## dizirconium carbide [P-3m1]
HSE12s results
calculated E_gap: 0.00 eV

## BaBiFMg [P4/nmm], (100) slab, film 11.6 angstroms in thickness
HISS+SOC results
calculated E_gap: 1.02 eV
expt.: bulk BaBiFMg (LaOAgS-type (1111) tetragonal, P4/nmm): band gap = 0.9 eV (powder, diffuse reflectance)